{"formula": "RhCoCuNi intermetallic", "sg": "Cm", "xc": "SevenNet-0 (machine-learned potential)", "volume [Å³ per atom]": 12.1}
{"formula": "Ta2NbVO10", "sg": "Pm", "case": "+1% uniaxial strain along [100]", "xc": "MACE-MPA-0 (machine-learned potential)", "volume [Å³ per atom]": 14.0}
{"formula": "niobium molybdenum nitride (NbMoN2)", "sg": "Pmm2", "case": "biaxially strained by -1.2% in the (001) plane", "xc": "PET-OMat-S (machine-learned potential)", "volume [Å³ per atom]": 10.5}
{"formula": "ruthenium silicide (RuSi2)", "sg": "Fm-3m", "xc": "PBEsol", "volume [Å³ per atom]": 14.9}
{"formula": "cubic barium zirconate", "sg": "Pm-3m", "case": "under 6 GPa", "xc": "PBEsol", "volume [Å³ per atom]": 14.1, "measured": "BaZrO3 (Pm-3m) at ambient pressure: volume 14.73 Å³/atom (diffraction)"}
{"formula": "SiSn", "sg": "P63/mmc", "xc": "GFN1-xTB (tight binding)", "remark": "doubtful: it relaxed to a cell whose proportions differ from the given one's by over 8%", "volume [Å³ per atom]": 18.6}
{"formula": "MgCo6Ge3Si3", "sg": "P-6m2", "case": "biaxially strained by +1.2% in the (0001) plane", "xc": "PET-OMat-S (machine-learned potential)", "volume [Å³ per atom]": 12.8}
{"formula": "La2TiFeO6", "sg": "Fm-3m", "xc": "PBEsol", "volume [Å³ per atom]": 11.9}